| compound | symmetry | case | theory | remark | result | experimental value |
|---|---|---|---|---|---|---|
| WNb<sub>2</sub> | P-3m1, #164 | - | PW91 | - | calculated E<sub>g</sub> 0.00 eV | - |
| AgZn | R-3m, #166 | - | WC | - | average DOS within approximately ±0.2 eV of the Fermi level 0.284 states/eV per atom; mean Fermi velocity ⟨v<sub>F</sub>⟩ 11.73 10⁵ m/s | - |
| cubic Y2O3 | Ia-3 | - | PBEsol | - | unit-cell edge length a 10.54 angstrom; ρ 5.121 g cm⁻³; average distance from each atom to its closest neighbor 2.240 angstrom; shortest center-to-vertex distance in the Y coordination polyhedron 2.237 angstrom; longest Y bond length in the first coordination shell 2.318 angstrom | a = 10.643 Å (298 K, diffraction), density = 5.031 g/cm³ (cubic) |
| WMoO6 | P4mm | at 3 GPa | PBE | doubtful | shortest center-to-vertex distance in the W coordination polyhedron 1.767 angstrom | - |
| Li<sub>3</sub>Co<sub>2</sub>NiO<sub>6</sub> | C2/m, #12 | -0.8% (001) biaxial strain | LDA | - | net magnetic moment μ 0.08 μB per atom | - |
| SnSeO4 | Pnma | - | PBEsol | - | transverse acoustic velocity v<sub>T</sub> in polycrystalline form 1.535 km/s; θ<sub>D</sub>^el 204.4 K | - |
| InNbC<sub>2</sub> | P6<sub>3</sub>mc, #186 | - | r2SCAN | - | calculated min. direct gap 1.498 eV | - |
| niobium monoarsenide | P6<sub>3</sub>mc, #186 | - | PBE | - | ρ 6.662 g cm⁻³; average distance from each atom to its closest neighbor 2.530 angstrom; unit-cell edge length a 3.400 angstrom; unit cell dimension c 8.360 angstrom; As-site bond length averaged over the 4 nearest neighbours 2.556 angstrom | NbAs (tetragonal, I41md): density = 7.93 g/cm³ |
| Mg3Zn5O8 | Pm | -1% biaxial strain in the (001) plane | PBE | - | unit-cell edge length a 5.527 angstrom; lattice constant b 6.514 angstrom; unit cell dimension c 5.678 angstrom; ρ 4.288 g cm⁻³; average distance from each atom to its closest neighbor 1.963 angstrom; shortest center-to-vertex distance in the Mg coordination polyhedron 1.957 angstrom | - |
| HfTaSe<sub>2</sub>Te<sub>2</sub> | - | two-dimensional (2D) nanosheet | PBEsol | - | average DOS within approximately ±0.2 eV of the Fermi level 0.454 states/eV per atom | - |
| Zn<sub>3</sub>STe<sub>2</sub> | P-3m1, #164 | - | PET-OMAD-S (machine-learned potential) | - | polycrystalline shear modulus in the Voigt-Reuss-Hill approximation 29.13 GPa; Young's modulus E in the Hill approximation 76.88 GPa; C<sub>11</sub> 103.2 GPa; C<sub>12</sub> 52.61 GPa; C<sub>13</sub> 53.38 GPa; C<sub>33</sub> 114.5 GPa | - |
| ordered MoS<sub>0.25</sub>Se<sub>1.75</sub> | P3m1, #156 | -0.5% (0001) biaxial strain | LDA | - | hole effective mass (harmonic mean over directions) 1.120 mₑ | - |